| Formula | Symmetry | System | Theory | Calculated direct band gap [eV] | expt. |
|---|---|---|---|---|---|
| GeBiSbSe$_{4}$ | Cm | - | PBEsol | 0.361 | - |
| indium digermanate | Fd-3m | +2% biaxial strain in the (001) plane | PBE+D3 | 1.068 | unstrained In2Ge2O7 (C2/m): band gap 4.43 eV |
| Y$_{3}$ScSi$_{6}$N$_{8}$O$_{6}$ | Cm | -1% uniaxial strain along [100] | PBE | 2.954 | - |
| SrPbTi$_{2}$O$_{6}$ | I-42m | on the lattice of SrPbSn2O6 | r2SCAN | 2.045 | - |
| lead difluoride | Fm-3m | +4.5% shear strain between [110] and [001] | GW (G₀W₀@PBE) | 6.506 | unstrained PbF2 (CaF2 type, Fm-3m): band gap 5.0 eV (approximate) |
| ordered In$_{0.25}$Ga$_{0.75}$Se$_{0.75}$S$_{0.25}$ | P3m1 | +1.5% uniaxial strain along [0001], other dimensions held | r²SCAN+rVV10 | 1.408 | - |
| ordered K$_{1.5}$Na$_{0.5}$TeO$_{4}$ | P-3m1 | - | HSE06@PBE | 4.497 | - |
| La$_{2}$ScLuO$_{6}$ | Pm | +1% uniaxial strain along [001] | RPBE | 3.822 | - |
| CdHgSTe | P3m1 | +1% uniaxial strain along [0001] | PBE0 | 0.535 | - |
| MgZn3S2Se2 | Cm | on the lattice of MgCd3S2Se2 | PBEsol | 0.954 | - |
| Ga4P3As | Cm | - | HSE06@PBE | 2.198 | - |
| lithium aluminum iodide | P-4m2 | - | r²SCAN+rVV10 | 0.395 | - |
| cubic strontium titanium oxide | Pm-3m | +1.5% uniaxial strain along [001], other dimensions held | r²SCAN0 | 4.575 | unstrained SrTiO3 (cubic perovskite, Pm-3m): smallest direct gap 3.75 eV (Γ-Γ) |
| ordered In$_{0.8}$Al$_{0.2}$P$_{0.4}$Sb$_{0.6}$ | Imm2 | +1% biaxial strain in the (001) plane, other dimensions held | PBE0 | 1.095 | - |
| NaLi3Ta2Nb2O12 | Cm | -1.5% biaxial strain in the (001) plane | PBE | 3.516 | - |
| PbZn$_{5}$S$_{6}$ | P3m1 | - | LDA (VWN) | 1.207 | - |
| barium titanium oxide | Amm2 | - | GW (G₀W₀@PBEsol) | 3.855 | BaTiO3 (P4mm): smallest direct gap 3.05 eV (298 K, optical absorption) |
| Sr$_{2}$HfSnO$_{6}$ | C2/m | - | HSE06@PBE | 5.972 | - |
| bismuth orthovanadate | P4/nbm | - | r2SCAN | 1.606 | - |
| ScCuS$_{2}$ | P3m1 | -0.8% uniaxial strain along [0001] | PBEsol0 | 3.332 | unstrained ScCuS2 (P3m1): smallest direct gap 2.3 eV (optical absorption) |
| Pb$_{3}$ZrO$_{5}$ | I4/mcm | - | PBE0@PBE | 3.393 | - |
| silicon(IV) oxide | Ibam | at 8 GPa | GW (G₀W₀@PBE) | 7.973 | SiO2 (P42/mnm) at ambient pressure: optical gap 8.75 eV (single crystal, 290 K, optical absorption threshold) |
| tellurium-I | - | - | HSE06@PBE | 0.541 | band gap 0.34 eV (hexagonal) |
| ordered W$_{0.5}$Mo$_{0.5}$S$_{1.5}$Te$_{0.5}$ | P3m1 | -3% biaxial strain in the (0001) plane | HSE06@PBE | 1.557 | - |